Calculations on cubic TaAg3Te4 (P-43m, cubic) with r²SCAN+rVV10 yield a volume of 32 Å³ per atom.

With r²SCAN, we obtain for monoclinic Be3Cu2Se4 (C2, monoclinic) a volume of 17 Å³ per atom.

Calculations on tetragonal Fe2CaO4 (I-4, tetragonal) with r²SCAN+U yield a volume of 15 Å³ per atom.

With r²SCAN, we obtain for Hg2RhTaO6 (C2/m) a volume of 12 Å³ per atom.

With r²SCAN+U, we obtain for orthoferrite FeSmO3 a volume of 12 Å³ per atom. Measurements on FeSmO3 (Pnma) find a volume of 11.63 Å³/atom (diffraction).

Calculations on MgV2O3 (Immm) with r²SCAN+U yield a volume of 10 Å³ per atom.

Calculations on monoclinic ordered ZrBr1.5Cl0.5 (Pm, monoclinic) with r²SCAN+rVV10 yield a volume of 25 Å³ per atom.

With r²SCAN+D4, we obtain for tetragonal WOCl4 (I4, tetragonal) a volume of 24 Å³ per atom. Experimentally, WOCl4 (I4) has a volume of 23.94 Å³/atom (diffraction).